Computed values

At the LDA level, Pb₃Se₂Te (space group #12) (-1% (001) biaxial strain) shows a cell parameter a of 18.80 Å, a lattice parameter b of 4.309 Å, a cell parameter along the c axis of 8.758 Å, a ρ_calc of 8.705 g/cm3, an average distance from each atom to its closest neighbor of 3.022 Å and a min. Te–1NN distance of 3.115 Å.
At the GGA-PBE level, PtNiSi₂ (space group #26) (-3% (100) biaxial strain) shows a cell parameter a of 3.589 Å, a lattice parameter b of 5.686 Å, a cell parameter along the c axis of 5.247 Å, a ρ_calc of 9.611 g/cm3, an average distance from each atom to its closest neighbor of 2.317 Å and a min. Si–1NN distance of 2.290 Å.
At the GGA-PBEsol level, L11 NiCu (space group R-3m) shows a cell parameter a of 2.471 Å, a cell parameter along the c axis of 12.19 Å, a ρ_calc of 9.446 g/cm3, an average distance from each atom to its closest neighbor of 2.471 Å, a min. Cu–1NN distance of 2.471 Å and a longest center-to-vertex distance in the Cu coordination polyhedron of 2.483 Å.
At the GGA-PBE level, Sr₂TiNbO₆ (space group #87) shows a cell parameter a of 5.646 Å, a cell parameter along the c axis of 8.027 Å, a ρ_calc of 5.347 g/cm3, an average distance from each atom to its closest neighbor of 2.139 Å, a min. Nb–1NN distance of 2.014 Å and a longest center-to-vertex distance in the Nb coordination polyhedron of 2.016 Å.
At the GGA-PBE level, Zr3Ni2Si3 (space group Cmcm) shows a cell parameter a of 3.864 Å, a lattice parameter b of 9.967 Å and a cell parameter along the c axis of 13.05 Å.
According to GGA-PBEsol, ordered Na₀.₂₅Li₀.₇₅H₂N (space group #5) (pressure: 3 GPa) has a cell parameter a of 7.363 Å, a lattice parameter b of 9.826 Å, a cell parameter along the c axis of 4.695 Å, a ρ_calc of 1.434 g/cm3, an average distance from each atom to its closest neighbor of 1.300 Å and a min. N–1NN distance of 1.029 Å.
According to GGA-PBE, Pb8Cd2S5Te5 (space group Cm) has a cell parameter a of 31.83 Å, a lattice parameter b of 4.392 Å, a cell parameter along the c axis of 9.075 Å, a ρ_calc of 7.129 g/cm3, an average distance from each atom to its closest neighbor of 2.871 Å and a β (conventional cell) of 100.1 degrees.
At the GGA-PBE level, Er₂Fe₃CoSi₄ (space group #115) shows a cell parameter a of 3.915 Å and a cell parameter along the c axis of 9.548 Å.
At the PBE+D3(BJ) level, WReSe₄ (space group #187) shows a cell parameter a of 3.278 Å, a cell parameter along the c axis of 12.67 Å, a ρ_calc of 9.666 g/cm3 and an average distance from each atom to its closest neighbor of 2.530 Å.
At the r²SCAN level, a sheet of NbWS4 shows a cell parameter a of 3.273 Å, a lattice parameter b of 5.689 Å, an average distance from each atom to its closest neighbor of 2.422 Å, a z_max − z_min of the atomic positions of 3.120 Å, a min. W–1NN distance of 2.411 Å and a longest center-to-vertex distance in the W coordination polyhedron of 2.425 Å.
Experimentally, LaB3O6 (C2/c) has b = 8.165 Å (single crystal, single-crystal X-ray diffraction, on the paper's own axes). Experimentally, unstrained LaB3O6 (C2/c) has a density of 4.219 g/cm³ (single crystal, calculated from X-ray cell). At the GGA-PBEsol level, lanthanum metaborate (space group #15) (-1.2% (001) biaxial strain) shows a cell parameter a of 9.765 Å, a lattice parameter b of 8.048 Å, a cell parameter along the c axis of 6.466 Å, a ρ_calc of 4.312 g/cm3, an average distance from each atom to its closest neighbor of 1.478 Å and a min. O–1NN distance of 1.333 Å.
According to GGA-PBE, CuGaAsBr (space group #24) has a cell parameter a of 5.818 Å, a lattice parameter b of 5.942 Å, a cell parameter along the c axis of 11.38 Å, a ρ_calc of 4.863 g/cm3, an average distance from each atom to its closest neighbor of 2.436 Å and a min. As–1NN distance of 2.352 Å.
According to GGA-PBE, Ni3PSn2Cl (space group R3m) (+2% uniaxial strain along [11-20]) has a cell parameter a of 5.507 Å, a cell parameter along the c axis of 13.51 Å, a ρ_calc of 6.653 g/cm3, an average distance from each atom to its closest neighbor of 2.331 Å, a min. Sn–1NN distance of 2.646 Å and a longest center-to-vertex distance in the Sn coordination polyhedron of 3.311 Å.
Experiment gives PbTiO3 (P4mm) at ambient pressure a density of 7.9 g/cm³ (single crystal). Experiment gives PbTiO3 (cubic, Pm-3m) at ambient pressure a = 3.97 Å. At the GGA-PBE level, cubic lead titanate (pressure: 8 GPa) shows a cell parameter a of 3.912 Å, a ρ_calc of 8.408 g/cm3, an average distance from each atom to its closest neighbor of 2.118 Å, a min. Pb–1NN distance of 2.766 Å, a longest center-to-vertex distance in the Pb coordination polyhedron of 2.766 Å and a volume strain ε_V of -4.149 %.
In the lab, CsAuTe (Pmma) shows a = 6.211, b = 5.327, c = 7.172 Å (diffraction, on the paper's own axes). According to GGA-PBEsol, CsAuTe (space group #51) (-3.6% (001) biaxial strain) (remark: doubtful) has a cell parameter a of 5.710 Å, a min. Au–1NN distance of 2.623 Å and a longest center-to-vertex distance in the Au coordination polyhedron of 2.623 Å.
At the GGA-PBEsol level, K₄AlTaCl₁₂ (space group #166) shows a cell parameter a of 6.936 Å, a cell parameter along the c axis of 34.91 Å, a ρ_calc of 2.705 g/cm3 and an average distance from each atom to its closest neighbor of 2.511 Å.
At the GGA-PBEsol level, Ta₂NbN₃ (space group #44) shows a cell parameter a of 2.929 Å, a lattice parameter b of 17.21 Å, a cell parameter along the c axis of 5.072 Å, a ρ_calc of 12.91 g/cm3, an average distance from each atom to its closest neighbor of 2.213 Å and a min. N–1NN distance of 2.207 Å.
According to GGA-PBE, ordered NdAl₀.₅Ga₀.₅O₃ (space group #148) (pressure: 15 GPa) has a cell parameter a of 5.331 Å, a cell parameter along the c axis of 12.80 Å, a ρ_calc of 7.608 g/cm3, an average distance from each atom to its closest neighbor of 1.965 Å and a ⟨d⟩ from the Nd site to its 3 NNs of 2.335 Å.
According to GGA-PBE, CuAu-type In₀.₅Ga₀.₅As has a cell parameter a of 4.216 Å, a cell parameter along the c axis of 5.993 Å, a ρ_calc of 5.213 g/cm3, an average distance from each atom to its closest neighbor of 2.556 Å, a min. In–1NN distance of 2.650 Å and a longest center-to-vertex distance in the In coordination polyhedron of 2.650 Å.
According to GGA-PBE, HfZr3O8 (space group Amm2) has a cell parameter a of 3.615 Å, a lattice parameter b of 7.226 Å, a cell parameter along the c axis of 10.54 Å, a ρ_calc of 7.001 g/cm3, an average distance from each atom to its closest neighbor of 2.074 Å and a min. O–1NN distance of 2.064 Å.
Experiment gives LiVO2 (R-3m) a density of 4.4 g/cm³. At the GGA-PBE level, LiVO₂ (space group #141) shows a cell parameter a of 5.810 Å, a cell parameter along the c axis of 8.349 Å, a ρ_calc of 4.237 g/cm3, an average distance from each atom to its closest neighbor of 2.036 Å, a min. V–1NN distance of 2.017 Å and a longest center-to-vertex distance in the V coordination polyhedron of 2.054 Å.
Experiment gives unstrained ScAlO3 (perovskite, Pnma) a density of 4.28 g/cm³. According to GGA-PBE, scandium aluminate (space group #12) (-0.75% (001) biaxial strain) has a cell parameter a of 10.94 Å, a lattice parameter b of 3.002 Å, a cell parameter along the c axis of 6.655 Å, a ρ_calc of 3.771 g/cm3, an average distance from each atom to its closest neighbor of 1.925 Å and a min. Al–1NN distance of 1.804 Å.
According to GGA-PBE, HfWO₅ (space group #31) (-3.6% axial strain in the [100] direction) has a cell parameter a of 3.722 Å, a lattice parameter b of 3.952 Å, a cell parameter along the c axis of 13.62 Å, a ρ_calc of 7.329 g/cm3, an average distance from each atom to its closest neighbor of 1.897 Å and a min. W–1NN distance of 1.777 Å.
In the lab, Nd3Fe3Sb7 (P63/m) shows a = 13.18, c = 4.184 Å (293 K). At the GGA-PBE level, Nd3Fe3Sb7 (space group P63/m) shows a cell parameter a of 13.30 Å and a cell parameter along the c axis of 4.208 Å.